Simulation summary

When Li₉NSe₃ (Pm3̄m) (on the lattice of Li9NS3) is calculated with HSE06+BSE, the R(589 nm) is 17.16 % and the index of refraction n for 589 nm light is 2.414. We ran HSE06+D3 on tungsten disulfide (P6̄m2) (-0.75% biaxial strain in the (0001) plane) and found that its theoretical VBM–CBM gap is 1.81 eV. Measurements on WS2 (P-6m2) find an optical gap of 2.02 eV (film, 1 layer, photoluminescence band centre). We ran r2SCAN on TaMoIr2Co4 (Cmmm) (+0.75% uniaxial strain along [001]) and found that its theoretical VBM–CBM gap is 0.00 eV. We ran r2SCAN on MoV₄Ti (Cmmm) and found that its mean atomic volume is 14.2 Å³ per atom.